First-principles data

We ran DFT-PBE on Ru3Ir in Pmm2 (+1.5% biaxial strain in the (001) plane) and found that its lattice constant a is 2.769 Å, its lattice constant b is 4.382 Å, its lattice constant c is 4.689 Å, its density is 14.46 g/cm³, its mean distance to the nearest neighbour is 2.695 Å and its shortest distance from Ir to its first shell of neighbours is 2.699 Å.

When CdBrI in P-4m2 (on the lattice of HgBrI) is calculated with PBE+D3(BJ), the mean distance to the nearest neighbour is 2.727 Å and the mean distance from the Cd site to its 4 nearest neighbours is 2.727 Å.

We ran DFT-PBE on caesium peroxide (CsO) in Immm, #71 (under uniaxial strain of +2% in the [001] direction) and found that its hole mass (harmonic mean over directions) is 2.028 m_e.

We ran r2SCAN+D3(BJ) on a sheet of In6Se5S (+1% uniaxial strain along a shortest lattice vector) and found that its ionization energy is 6.28 eV.

When Cu2SnGeO4 in Cm, #8 is calculated with r2SCAN+rVV10, the density of states within about 0.2 eV of the Fermi level is 0.278 states/eV per atom.

We ran DFT-PBE on SrCo2ZrO6 in P4/mmm, #123 (pressure: 6 GPa) (remark: doubtful) and found that its density of states within about 0.2 eV of the Fermi level is 0.332 states/eV per atom.

When a 2D slab of Bi2SeTe2 is calculated with hybrid DFT (HSE06) (remark: doubtful), the electron affinity is 4.67 eV.

We ran DFT-PBEsol on lanthanum scandium oxide (LaScO3) in P6_3/mmc, #194 (ε = +3% along [0001], all other strain components zero) and found that its computed smallest direct gap is 3.247 eV. When unstrained LaScO3 (Pnma) is measured, the band gap is 6.0 eV (onset of optical conductivity).

When ordered Ge0.75Si0.25 in R-3m, #166 (+1.5% biaxial (0001) strain at constant perpendicular cell length) is calculated with Tersoff (force field), the energy relative to the unstrained cell is 6.196 meV/atom and the mean in-plane stress, positive in tension is 2.910 GPa.

We ran LAK on Sr2ZrSnO6 in P4/mbm, #127 (remark: doubtful) and found that its hole mass (harmonic mean over directions) is 2.269 m_e.

When V2GeO4F2 in Pnma, #62 (+2% biaxial (100) strain at constant perpendicular cell length) is calculated with DFT (r2SCAN), the largest spin moment on one atom is 1.513 μB, the energy relative to the unstrained cell is -6.026 meV/atom and the mean in-plane stress, positive in tension is 4.567 GPa.

When In4As3P in P-43m is calculated with revTPSS, the volume is 28.0 Å³/atom.